Computed values

Within GW (G0W0@r²SCAN), AgGaSO (C2) (remark: doubtful: a label or description may not fit the structure that was computed) is found to have a calculated band gap of 1.21 eV.
Al$_{5}$P$_{2}$As$_{3}$ (I-4m2) was studied in EV93, where its calculated band gap equals 1.88 eV.
NaMnAsO$_{4}$ (I-4) (spins up-up-down) was studied in PBEsol+U, where its maximum spin magnetic moment on a single atom equals 3.949 μ_B and its relative total energy (ferromagnetic start = 0) equals -2.404 meV per Mn atom.
Within r²SCAN+rVV10, Mn2Cd5Ga (Pbam) (on the lattice of Mn2Zn5Ga) is found to have a net magnetic moment μ of 0.72 μB/atom.
Within r2SCAN meta-GGA, AuPd2InSn4 (P-3m1) is found to have a DOS within ~0.2 eV of E$_{F}$ of 0.376 states/eV per atom.
rubidium ytterbium selenide (RbYbSe$_{2}$) (R-3m) was studied in DFT (PBEsol) (remark: doubtful: two programs disagree under PBEsol), where its atomic volume equals 29.6 A^3/atom.
Within rVV10, C10H6Br6N2O2 (P-1) (remark: doubtful) is found to have a harmonic average of the effective mass of holes over crystal directions of 2.359 m0.
Within HSE06+D3, C$_{14}$H$_{24}$Sn$_{2}$ (C2/m) (remark: doubtful) is found to have an average electron effective mass of 2.36 m0.
Within TASK, 2H-ZnS (+2.4% shear strain between [1-100] and [11-20]) is found to have a calculated band gap of 3.78 eV. When unstrained ZnS (2H, P63mc) is measured, the band gap is 3.91 eV (2 K, gap at Gamma).
Within PET-OMAD-S (machine-learned potential), Mo$_{3}$SiC (Cmcm) (remark: doubtful: the cell is unstable against strain in DFT) is found to have a compression modulus of 239 GPa.
Within MACE-MPA-0 (machine-learned potential), zirconium selenide (Zr$_{5}$Se$_{4}$) (I4/m) (remark: without LO-TO splitting) is found to have a highest Γ-point phonon frequency of 193 cm⁻¹.
tetragonal YC2 (I4/mmm) (-1% uniaxial strain along [110]) was studied in DFT-LDA, where its atomic volume equals 12.9 A^3/atom. When unstrained YC2 (I4/mmm) is measured, the volume is 13.95 Å³/atom (diffraction).
manganese rhodium tungsten oxide (MnRh$_{2}$WO$_{8}$) (Cmmm) was studied in OFR2, where its DOS within ~0.4 eV of E$_{F}$ equals 0.408 states/eV per atom, its spin polarization around the Fermi energy equals 20.92 % and its maximum spin magnetic moment on a single atom equals 2.803 μ_B.
Within DD-RSH-CAM, Na$_{7}$Ag$_{5}$Sb$_{4}$O$_{16}$ (P2) is found to have a calculated E$_{g}$^dir of 3.663 eV.
Within HSE06 hybrid DFT, Sn2Re2Se5Te3 (P3m1) (at 4 GPa) is found to have a calculated band gap of 0.00 eV.
sodium silver antimonide (Na$_{3}$Ag$_{3}$Sb$_{2}$) (R-3m) was studied in r2SCAN meta-GGA, where its E$_{onset}$ (α = 10 μm⁻¹) equals 1.349 eV, its optical reflectivity at a wavelength of 589 nm equals 49.77 %, its refractive index at 589 nm equals 3.934, its imaginary refractive index (589 nm) equals 2.642, its refractive index at 193 nm equals 0.888 and its imaginary refractive index (193 nm) equals 1.578.
Cs$_{2}$Ca$_{2}$PAs (P4mm) was studied in DFT (PBEsol) (remark: without LO-TO splitting), where its highest Γ-point phonon frequency equals 235 cm⁻¹.
Within evGW0@r²SCAN, Ge4SiC3 (Pmm2) is found to have a calculated E$_{g}$^dir of 1.220 eV.
Within HSE06 hybrid DFT, Ca$_{5}$MgTe$_{5}$S (Cm) is found to have a calculated E$_{g}$^dir of 2.900 eV and a harmonic average of the effective mass of holes over crystal directions of 0.412 m0.
Within GAM, VRu4Ge3 (I4/mmm) is found to have a net magnetic moment μ of 0.12 μB/atom.
Within PET-OMAD-S (machine-learned potential), Ruddlesden-Popper Ca$_{3}$Ti$_{2}$O$_{7}$ (+0.75% biaxial strain in the (001) plane) is found to have an atomic volume of 11.8 A^3/atom.
Within SevenNet-l3i5+D3(BJ) (machine-learned potential), Sb$_{4}$Te$_{3}$ (R-3m) (-2.25% biaxial strain in the (0001) plane, other dimensions held) is found to have an E$_{strain}$ of 9.644 meV/atom and a mean in-plane stress σ$_{∥}$ (positive = tensile) of -2.331 GPa.
Within MACE-MPA-0 (machine-learned potential), intermetallic SrAu$_{2}$Zn$_{2}$ (P4/nmm) (on the lattice of SrAu2Al2) is found to have a single-crystal elastic constant C44 of 19.15 GPa, a Poisson's ratio from the Hill-averaged bulk and shear moduli of 0.399, a longitudinal sound speed in the polycrystalline material of 2.873 km/s, a polycrystalline transverse sound velocity of 1.176 km/s and a Debye temperature (elastic) of 141.9 K.
Zr$_{4}$O$_{2}$SbS (P-6m2) was studied in r²SCAN+SOC, where its DOS within ~0.2 eV of E$_{F}$ equals 0.490 states/eV per atom.
Fe4Cu3Pt2 (Imm2) was studied in DFT (PBEsol), where its atomic volume equals 12.3 A^3/atom.
TiHf2NbO8 (Cm) (+2.4% uniaxial strain along [001]) was studied in r2SCAN meta-GGA, where its first-shell Nb bond distance (max.) equals 2.085 angstrom and its mean transverse strain ε$_{trans}$ equals -0.786 %.
Within PET-OMat-S (machine-learned potential), Hf$_{2}$CoNiSi$_{2}$Ge$_{2}$ (P1) (P1 order with 38% unlike pairs) is found to have a formation energy per atom of -0.47 eV per atom.
intermetallic AgPdSn (F-43m) (on the lattice of AgAuSn) was studied in DFT-LDA, where its compression modulus equals 74 GPa.
silver bismuth telluride (AgBiTe) (C2/c) was studied in r2SCAN meta-GGA, where its compression modulus equals 24 GPa.
Within vdW-DF-C09, yttrium cobalt telluride (Y$_{3}$CoTe) (P2$_{1}$/m) (+1.5% shear strain between [010] and [100]) is found to have a DOS within ~0.2 eV of E$_{F}$ of 0.753 states/eV per atom.
Within r2SCAN meta-GGA, Pb2STe (C2/m) is found to have an atomic volume of 30.5 A^3/atom.
hafnium chromium nitride (Hf$_{4}$CrN$_{5}$) (R-3m) was studied in PET-OMat-S (machine-learned potential), where its VRH shear modulus G equals 139.3 GPa, its aggregate Young's modulus Y (VRH) equals 352.1 GPa, its single-crystal elastic constant C11 equals 441.4 GPa, its single-crystal elastic constant C12 equals 152.3 GPa, its single-crystal elastic constant C13 equals 171.8 GPa and its single-crystal elastic constant C33 equals 363.6 GPa.